Computed values

compound, symmetry, system, theory, remark, result, experiment
Fe₂PtNi intermetallic, "Pmmm, no. 47", -0.8% (010) biaxial strain, PBEsol, -, longest distance from Pt to its first shell of neighbours 2.615 Å; strain normal to the (010) plane 0.847 %, -
Ti3LaB, Pm-3m, -, LDA, -, volume 17.0 Å³/atom, -
wurtzite AlAs, P63mc, +2% biaxial strain in the (0001) plane, GFN1-xTB (tight binding), without LO-TO splitting, highest zone-center phonon frequency 336 cm-1, "unstrained AlAs (zinc blende, F-43m): highest zone-centre phonon = 363 cm⁻¹ (Raman)"
yttrium scandium oxide (YScO₃), "P3m1, no. 156", -, HSE06, -, theoretical band gap 5.23 eV, YScO3 (amorphous): band gap = 6.0 eV (film)
In₂TeSe, "Cm, no. 8", [100] axis strained uniaxially by -0.8%, PBE+D3(BJ), -, volume 32.3 Å³/atom, -
scandium manganese selenide (Sc₂MnSe₄), "Fd3̄m, no. 227", -, PBEsol, -, volume 23.5 Å³/atom, -
NbWCo4, F-43m, -0.75% uniaxial strain along [110], MACE-MPA-0 (machine-learned potential), -, "energy relative to the unstrained cell 0.512 meV/atom; uniaxial stress, positive in tension -1.778 GPa", -
indium gallium aluminum phosphide (InGaAlP₃), "P3m1, no. 156", +2% (0001) biaxial strain, HSE06@PBE, -, theoretical smallest direct gap 1.747 eV, -
aluminum indium nitride (Al₅InN₆), "P4/mmm, no. 123", -, LDA, -, volume 9.0 Å³/atom, -
RuPb₂GeO₆, "I4/m, no. 87", -, RPBE, -, density of states within about 0.2 eV of the Fermi level 0.444 states/eV per atom; spin polarisation near the Fermi level -83.02 %; largest spin moment on one atom 1.224 μB, -
silver iron oxide (AgFeO₂), "Cmcm, no. 63", [100] axis strained uniaxially by +3%, PET-OMat-S (machine-learned potential), -, volume 13.1 Å³/atom, unstrained AgFeO2 (R-3m): volume = 12.39 Å³/atom (diffraction)
silver vanadium selenide (AgVSe₂), "R3̄m, no. 166", -, PBEsol, not the ground state, net magnetic moment 0.50 μB/atom, -
niobium cobalt nickel silicide (NbCo₄Ni₃Si₄), "Pm, no. 6", -, PBEsol, -, formation energy -0.49 eV/atom, -
MoSSe, "P6₃mc, no. 186", -, LDA, -, mean electron effective mass 0.53 m_e, -
BaAl₄ intermetallic, "I4/mmm, no. 139", under an applied pressure of 4 GPa, PBEsol, -, lattice constant a 4.415 Å; lattice constant c 11.09 Å; density 3.771 g/cm³; mean distance to the nearest neighbour 2.778 Å; shortest distance from Al to its first shell of neighbours 2.602 Å; longest distance from Al to its first shell of neighbours 2.652 Å, "BaAl4 (I4/mmm) at ambient pressure: density = 3.54 g/cm³ (X-ray density); BaAl4 (body-centred tetragonal, I4/mmm) at ambient pressure: a = 4.54, c = 11.16 Å"
magnesium zinc oxide (MgZn₅O₆), "R3, no. 146", -, WC, -, theoretical smallest direct gap 1.109 eV, -
titanium phosphide (TiP), "Fm3̄m, no. 225", starting from the halite prototype, LDA, -, theoretical band gap 0.00 eV, -
manganese sulfide (MnS), "P6₃/mmc, no. 194", -, SevenNet-0 (machine-learned potential), not the ground state, volume 13.1 Å³/atom, MnS (F-43m): volume = 21.95 Å³/atom (diffraction)
Sc₂LaS₄Br, "P4/mmm, no. 123", +3% shear deformation between [001] and [100], PBEsol, -, mean electron effective mass 0.72 m_e, -
CuPt-ordered AlGaAs2, R3m, -, PBE, -, shear modulus (Hill average) 40.15 GPa; Young's modulus (Hill average) 99.64 GPa, -
In₄GaBi₅ intermetallic, "R3m, no. 160", same cell size and shape as In₄GaSb₅, PBE, doubtful, density of states within about 0.2 eV of the Fermi level 0.094 states/eV per atom, -
SiGe₉, "Imm2, no. 44", -, GFN1-xTB (tight binding), -, shear modulus (Hill average) 33.74 GPa; Young's modulus (Hill average) 87.05 GPa, -
titanium sulfide (TiS₂), -, two-dimensional crystal, LDA, -, electron affinity 6.23 eV, -
Ti3CN2, P-3m1, +0.5% biaxial strain in the (0001) plane, GFN1-xTB (tight binding), -, lowest optical phonon at the zone centre (negative if imaginary) 119.4 cm⁻¹, -
tungsten telluride (WTe₂), -, two-dimensional crystal, r2SCAN+SOC, -, electron affinity 3.77 eV, -
PbSb2O6-type SrSb2O6, P-31m, "-3% uniaxial strain along [0001], other dimensions held", PBEsol, -, mean electron effective mass 0.40 m_e, -
zirconium niobium nitride (ZrNb₇N₈), "Pmmm, no. 47", -, MACE-MPA-0 (machine-learned potential), -, volume 11.2 Å³/atom, -
GeBi₂S₄, -, "two-dimensional crystal, same cell size and shape as GeBi₂Se₄", SCAN, doubtful, work function 6.40 eV, -
Cu₂Li₂NCl, "Immm, no. 71", +1.5% (010) biaxial strain, SevenNet-l3i5 (machine-learned potential), -, "energy relative to the unstrained cell 1.481 meV/atom; mean in-plane stress, positive in tension 0.991 GPa", -
cotunnite (PbCl₂), -, -, vdW-DF-C09, -, volume 25.3 Å³/atom, volume = 25.91 Å³/atom (diffraction)
potassium cobalt fluoride (K₃CoF₆), "Fm3̄m, no. 225", -, PBE+rVV10L, -, net magnetic moment 0.40 μB/atom, -
Fe2Co3PdNi2, Pmm2, -, PBE, -, lattice constant a 3.616 Å; lattice constant b 3.644 Å; lattice constant c 7.110 Å; density 9.079 g/cm³; mean distance to the nearest neighbour 2.500 Å; shortest distance from Co to its first shell of neighbours 2.474 Å, -